With PET-MAD-S 1.6 (machine-learned potential), we obtain for fcc Ir [Fm-3m] (at 10 GPa) a volume of 13.8 Å³/atom. Experimentally, Ir (Fm-3m) at ambient pressure has a volume of 14.15 Å³/atom (diffraction).
Calculations on rocksalt TiN [#225] (uniaxial [111] strain of +2.4%) with MEAM (force field) yield a volume of 9.7 Å³/atom. In the lab, unstrained TiN (Fm-3m) shows a volume of 9.51 Å³/atom (diffraction).
Calculations on rock-salt SnAs [Fm-3m] (at 4.5 GPa) with r²SCAN yield a volume of 22.5 Å³/atom.
With LDA, we obtain for InGa2AlAs4 [#111] a volume of 23.5 Å³/atom.